C10H14CoN8O2 (C2/m): calculated and measured properties

Volume: calculated: r²SCAN+rVV10 9.98 Å³/atom | measured: 10.68 Å³/atom (293 K, diffraction)